First-principles data

[SCAN] epsilon-iron monosilicide: calculated widest DOS gap near the Fermi level E_F = 0.392 eV, calculated ε(lowest unoccupied) − ε(highest occupied) = 0.392 eV [experiment: band gap 0.06 eV (electrical transport)]
[LDA] CsKRb2I2Br2 (I-4m2) (remark: doubtful: it includes the strain energy of another functional's geometry): E_mix (ref. CsRb₃I₂Br₂ and CsK₃I₂Br₂, both I4/mmm) = 3.032 meV atom⁻¹
[PET-OMAD-S (machine-learned potential)] Zn₂MgSi₃N₆ (#157): G_VRH = 91.23 GPa, Young's modulus E in the Hill approximation = 232.7 GPa, ω_max(Γ) of the simulation cell = 1012 cm-1, E_mix (ref. ZnSiN₂ and MgSiN₂, both P3m1) = -8.627 meV atom⁻¹
[PBE] α-zirconium, neutral native Zr interstitial (Zrᵢ), 36-atom cell: electronic DOS in a window of about ±0.4 eV centered on the Fermi energy = 1.120 states/eV per atom
[PBEsol] Ge₂Si₅ (#166), Ga incorporated on the Ge sublattice (GaGe) (next to 1 Ge and 3 Si), 8.33% Ga: unit-cell parameter a = 3.888 Å, c = 66.49 Å, mean distance between the dopant and its 4 nearest neighbours = 2.389 Å, volumetric strain based on volume per atom = -0.009 %
[PBE] Ni2SiO4 (Fd-3m), neutral Si vacancy, 28-atom cell, from the pure elements: formation enthalpy = 7.3 eV
[rev-vdW-DF2] Mo₂WNbS₈ (#156), neutral Mo vacancy defect (VMo) (site 1 of 2), 36-atom cell, from the pure elements (remark: doubtful: it includes the strain energy of another functional's geometry): formation enthalpy = 6.8 eV
[LDA] Al₂In₃P₄As(112̄0) surface (#160), 8.1 Å film: E_vac − E_CBM = 4.3 eV
[PBEsol] MoZrCS (#187): electronic DOS in a window of about ±0.4 eV centered on the Fermi energy = 0.500 states/eV per atom
[LDA] WCoP(010) surface (#62), 5.6 Å film (remark: doubtful: it includes the strain energy of another functional's geometry): surface energy per unit area = 3.1 J/m^2
[r2SCAN] glaserite-type K3NaSe2O8 (P-3m1), V substituting for Se, 1 in 6: energy of substitution = -3.9 eV
[r2SCAN] hexagonal zinc metatitanate(0001) surface, 4.6 Å film: E_vac − E_CBM = 3.0 eV
[HSE06@PBE] rhombohedral indium(III) oxide(101̄1) surface, 6.9 Å film: E_vac − E_CBM = 6.2 eV [experiment: In2O3 (Ia-3): electron affinity 4.45 eV]
[r2SCAN] Ta3NbAsP3 (Cm): E_mix (ref. Nb₄AsP₃ and Ta₄AsP₃, both Cm) = 0.334 meV atom⁻¹
[SevenNet-0 (machine-learned potential)] NbY₂LaO₇ (#63): heat of formation = -3.3 eV atom⁻¹
[PBEsol] alpha-GeTe (R3m): unit-cell parameter a = 4.156 Å, c = 10.43 Å [experiment: a = 4.17, c = 10.66 Å (rhombohedral)]
[PBEsol] hcp lithium metal: electronic DOS in a window of about ±0.2 eV centered on the Fermi energy = 0.488 states/eV per atom, mean Fermi velocity ⟨v_F⟩ = 7.876 10⁵ m/s
[r2SCAN] AlGaNAs(112̄0) surface (#156), 3.6 Å film: E_vac − E_VBM = 5.8 eV
[PBE] MoW₄N₅ (#38), S incorporated on the N sublattice (SN) (site 3 of 5), 20% S: unit-cell parameter a = 2.901 Å, unit-cell edge length b = 2.918 Å, c = 27.37 Å, mean distance between the dopant and its 6 nearest neighbours = 2.622 Å, volumetric strain based on volume per atom = 12.01 %
[PBE] δ-molybdenum mononitride (#186), neutral Mo vacancy defect (VMo) (site 2 of 2), 32-atom cell: average outward displacement of the defect's nearest neighbors = 0.002 Å, max. displacement of host atoms = 0.125 Å
[PBE+D3(BJ)] ZrHf₃S₄Se₄ (#6), free-standing 2D crystal, 1 layer: cleavage energy E_cl = 0.4 J/m^2
[PBEsol] AlGaLa₂O₆ (#87): conduction-band effective mass = 0.61 m_0
[PBE+D3(BJ)] CuClBr (#8), free-standing 2D crystal, 1 layer: heat of formation = -0.4 eV atom⁻¹
[MACE-MPA-0 (machine-learned potential)] Cd₄Se₃S (#221): compression modulus = 61 GPa
[PBEsol] PtNi₁₉Mg₃B₆ (#44) (remark: doubtful): electronic DOS in a window of about ±0.4 eV centered on the Fermi energy = 0.726 states/eV per atom
[LDA] rock-salt lead selenide, neutral F at an interstitial site (Fᵢ), 32-atom cell, Pb-rich: formation enthalpy = -2.1 eV
[PBE] cementite (Fe3C) (Pnma), (100) surface, 12.5 Å film: surface energy per unit area = 3.0 J/m^2
[PW91] cubic calcium zirconate (#221), Nb incorporated on the Zr sublattice (NbZr), 12.5% Nb (remark: doubtful): M_tot per cell = 0.332 μB, highest spin magnetic moment among all atomic sites = 0.157 μB
[r2SCAN] antifluorite Rb2Se (Fm-3m), (110) surface, 23.0 Å film: average nearest-neighbor distance = 3.447 Å, extent of the slab's atomic coordinates along the surface normal = 19.99 Å, minimum atomic pair distance r_min = 3.389 Å
[HSE06] HfTiO4 (I-4m2), (100) surface, 5.9 Å film: E_vac − E_CBM = 3.6 eV
[PBEsol] CrTi₃N₄ (#221), W incorporated on the Cr sublattice (WCr), 1 in 4: electronic DOS in a window of about ±0.4 eV centered on the Fermi energy = 0.448 states/eV per atom, electron spin polarization in an energy window around E_F = 10.71 %, M_tot per cell = 7.185 μB, highest spin magnetic moment among all atomic sites = 2.234 μB
[PBEsol] Al2In2AsSb3 (Amm2): compression modulus = 51 GPa